DFT-LDA run on Ga4N3Sb (space group No. 156), under an applied pressure of 2 GPa finished: volume = 14.5 Å³/atom
DFT (PBEsol) run on Hg2SeTe (space group No. 156), uniaxial strain ∥ [11-20]: +1% finished: lattice constant a = 4.463 Å, lattice constant c = 7.307 Å, density = 7.947 g/cm³, mean distance to the nearest neighbour = 2.699 Å, shortest distance from Hg to its first shell of neighbours = 2.657 Å, longest distance from Hg to its first shell of neighbours = 2.824 Å
DFT (PBEsol) run on Ga3Y2Sb5 (space group No. 44) finished: energy of formation = -0.23 eV/atom
PET-OMat-S+D3(BJ) (machine-learned potential) run on SnGeSiN4 (space group Pm), -1% uniaxial strain along [100] finished: energy relative to the unstrained cell = 0.420 meV/atom, uniaxial stress, positive in tension = -1.080 GPa
GFN1-xTB (tight binding) run on Al2PAs (space group R3m), +3% biaxial strain in the (0001) plane finished: volume = 22.4 Å³/atom
DFT (PBEsol) run on NiFe2 (space group No. 12) finished: mean distance from the Ni site to its 12 nearest neighbours = 2.452 Å
DFT (PBEsol) run on Mg4ZrHfO8 (space group C2/m) finished: mean distance from the Hf site to its 6 nearest neighbours = 2.076 Å
SevenNet-l3i5 (machine-learned potential) run on 211 MAX phase V2AlC, under uniaxial strain of +2.4% in the [11-20] direction, other dimensions fixed finished: energy relative to the unstrained cell = 4.870 meV/atom, uniaxial stress, positive in tension = 5.271 GPa
DFT-LDA run on HfZr4Se10 (space group R-3m) finished: calculated band gap = 0.00 eV
DFT-LDA run on Pt2Pd2GeSi3 (space group No. 6) finished: density of states within about 0.2 eV of the Fermi level = 0.244 states/eV per atom
rev-vdW-DF2 run on ZrMoS4 (space group No. 187), +1% (0001) biaxial strain (remark: doubtful) finished: density of states within about 0.2 eV of the Fermi level = 0.179 states/eV per atom
DFT-LDA run on wurtzite CdSe, uniaxial strain ∥ [11-20]: +1.5% finished: energy relative to the unstrained cell = 0.774 meV/atom, uniaxial stress, positive in tension = 0.660 GPa
PBE+D3(BJ) run on W2MoReSe8 (space group No. 6), uniaxial strain ∥ [100]: +1.2% finished: density of states within about 0.4 eV of the Fermi level = 0.308 states/eV per atom, energy relative to the unstrained cell = 1.600 meV/atom, uniaxial stress, positive in tension = 2.161 GPa
HSE03 run on Sc4YAlN6 (space group C2) finished: calculated band gap = 1.13 eV
RPBE run on Pd3PtAl3Ge (space group No. 146) finished: density of states within about 0.2 eV of the Fermi level = 0.225 states/eV per atom
PET-OMat-S (machine-learned potential) run on SrAl3Ga (space group No. 67) finished: highest zone-centre vibration of the computed cell = 354.2 cm⁻¹, energy relative to the I-4m2 order = -3.201 meV/atom
MACE-MPA-0 (machine-learned potential) run on BaGeO2S (space group No. 123) finished: volume = 16.9 Å³/atom
r2SCAN+D3(BJ) run on Bi5Sb3Se12 (space group No. 6), under +3.6% shear between [100] and [010] finished: mean electron mass = 0.36 m_e
TPSS run on ZrRuN2 (space group No. 166), +2% (0001) biaxial strain finished: calculated smallest direct gap = 1.001 eV
PBE+D3 run on CsCl-type LaAg (space group Pm-3m) finished: volume = 27.3 Å³/atom; vs experiment: volume = 26.58 Å³/atom (diffraction)
PET-MAD-S 1.6 (machine-learned potential) run on Si2GeSn (space group P-4m2), -2% biaxial strain in the (001) plane finished: lowest optical phonon at the zone centre (negative if imaginary) = 83.90 cm⁻¹
GW (G0W0 from PBE) run on cubic SrTiO3 (space group Pm-3m), +2.4% biaxial strain in the (001) plane, other dimensions held finished: calculated smallest direct gap = 3.395 eV; vs experiment: unstrained SrTiO3 (cubic perovskite, Pm-3m): smallest direct gap = 3.77 eV (single crystal, 300 K, spectroscopic ellipsometry)
DFT (PBEsol) run on KYCu2O4 (space group No. 38) (remark: doubtful) finished: largest spin moment on one atom = 0.139 μB
DFT (PBE) run on In2PN (space group No. 160) finished: lowest optical phonon at the zone centre (negative if imaginary) = 61.43 cm⁻¹
HSE06@PBE run on GeSi2N4 (space group No. 6), under uniaxial strain of +3% in the [100] direction, other dimensions fixed finished: calculated band gap = 4.92 eV
DFT (PBE) run on CrB-type SrSi finished: density of states within about 0.2 eV of the Fermi level = 0.375 states/eV per atom
r2SCAN+D3(BJ) run on Sb2Te3, free-standing 2D crystal finished: mean in-plane Young's modulus of the sheet = 63.92 N/m
r2SCAN meta-GGA run on NbMoN2 (space group No. 164) finished: density of states within about 0.2 eV of the Fermi level = 0.390 states/eV per atom, mean Fermi velocity = 6.044 10⁵ m/s
optB86b-vdW run on Be (space group P63/mmc), -0.8% biaxial strain in the (0001) plane (remark: without LO-TO splitting) finished: top optical phonon = 692 cm-1
DFT (PBE) run on GaAlBi2 (space group No. 115), uniaxial strain ∥ [001]: -2% finished: energy relative to the unstrained cell = 1.513 meV/atom, uniaxial stress, positive in tension = -0.717 GPa
r2SCAN meta-GGA run on ZrS2, free-standing 2D crystal (remark: without LO-TO splitting) finished: top optical phonon = 347 cm-1
DFT (PBE) run on orthorhombic La2Ti2O7 (space group No. 36), under +3.6% shear between [010] and [100] (remark: doubtful) finished: hole mass (harmonic mean over directions) = 4.391 m_e